DFT results

| crystal | space group | case | method | remark | result | experimental value |
|---|---|---|---|---|---|---|
| Sc5SbAs4 | Immm | - | PBEsol | - | lowest optical-branch frequency at the BZ center (negative for an imaginary mode) 69.54 cm-1 | - |
| ordered Ni2Sn0.5Si0.5O4 | F-43m | - | PBEsol | - | formation energy per atom -1.26 eV/atom | - |
| V2Pd | P4/nmm | - | PET-OMat-S (machine-learned potential) | - | C44 48.01 GPa; polycrystalline Poisson's ratio ν (Hill average) 0.382; longitudinal wave velocity of the polycrystalline aggregate 5.332 km s⁻¹; polycrystalline shear wave velocity 2.333 km s⁻¹; Debye temperature from elastic constants 324.7 K | - |
| CuAlSeTe | I212121 | - | LDA | - | volume per atom 23.6 Å^3/atom | - |
| GeSi2 | I41/amd | +2.4% biaxial strain in the (001) plane | LDA | - | energy relative to the unstrained structure 11.30 meV/atom; half-trace of the in-plane stress tensor (compression negative) 3.563 GPa | - |
| CaZnO2 | Cmcm | - | r²SCANh | - | theoretical E_g^dir 3.685 eV | - |
| Cu4MnSe4 | I-42m | at 16 GPa | PBEsol | - | density of electronic states g(E) within roughly 0.2 eV on either side of the Fermi level 0.290 states/eV per atom; spin polarisation near the Fermi level 94.93 %; maximum local spin moment 2.948 Bohr magnetons | - |
| MnIr | Pmma | - | vdW-DF3-opt1 | not the ground state; doubtful | density of electronic states g(E) within roughly 0.2 eV on either side of the Fermi level 0.864 states/eV per atom; avg. Fermi velocity v_F 3.895 10⁵ m/s | - |
| AuRhO2 | R-3m | on the lattice of AuCoO2 | PBEsol | doubtful: two programs disagree under PBEsol | theoretical E_g^dir 0.980 eV | - |
| Y2LaCu | P4mm | - | PET-OMat-S (machine-learned potential) | - | bulk modulus B_0 41 GPa | - |
| LaZn2P2 | I4/mmm | - | r²SCAN | - | density of electronic states g(E) within roughly 0.2 eV on either side of the Fermi level 0.278 states/eV per atom; polarization-averaged intraband plasma energy 3.266 eV; unscreened plasma energy in the basal plane 3.248 eV; ħω_p,c 3.301 eV; bulk resistivity × MFP, directional mean 25.43 10⁻¹⁶ Ω m²; product of resistivity and electron mean free path in the ab plane 25.80 10⁻¹⁶ Ω m² | - |
| Pb4CdS3Se2 | I4mm | under biaxial strain of +0.75% in the (110) plane | r²SCAN | - | lowest optical-branch frequency at the BZ center (negative for an imaginary mode) -42.94 cm-1 | - |
| rock-salt GaTe | - | - | r²SCAN | without LO-TO splitting | highest-frequency Γ mode without LO–TO splitting 73 cm-1 | GaTe (monoclinic layered, C2/m): highest zone-centre phonon 280 cm⁻¹ (300 K, Raman spectroscopy) |
| Cu2HgSnSe3Te | Cm | -1% biaxial strain in the (010) plane | HSE06 | doubtful | theoretical bandgap 0.35 eV | - |
| Pb2GeSn | P-4m2 | - | PET-OMAD-S (machine-learned potential) | - | formation energy per atom 0.22 eV/atom | - |
| ZnZrF6 | R-3 | - | r²SCAN+D3(BJ) | - | volume per atom 13.9 Å^3/atom | - |
| In4GeP2S | I-42m | - | r²SCAN | - | theoretical bandgap 0.71 eV | - |
| RbAlGeBr6 | P312 | - | HSE06 | - | theoretical E_g^dir 4.292 eV | - |
| K2TeCl4 | I4/mmm | - | SevenNet-l3i5 (machine-learned potential) | - | volume per atom 32.7 Å^3/atom | - |
| ordered In0.375Ga0.625P0.25As0.75 | R3m | - | r²SCAN | - | formation energy per atom -0.39 eV/atom | - |
| HgSe | Cmc21 | - | r²SCAN | - | cell length a 4.374 angstrom; unit-cell edge length b 7.569 angstrom; lattice parameter c 7.150 angstrom; crystallographic density D_x 7.846 g/cc; mean nearest-neighbour (NN) spacing 2.676 angstrom; average distance d_avg from Hg to the 4 nearest atoms 2.678 angstrom | HgSe (cubic, F-43m): density 8.21 g/cm³ (298 K) |
| anti-Ruddlesden-Popper Ba4Bi2O | - | - | r²SCAN+rVV10 | - | formation energy per atom -1.72 eV/atom | - |
| TiAu4 | I4/m | +1.5% uniaxial strain along [100] | EAM (force field) | without LO-TO splitting | highest-frequency Γ mode without LO–TO splitting 188 cm-1 | - |
| Zr6NiIn2 | P-62m | - | MS2 | - | theoretical bandgap 0.00 eV | - |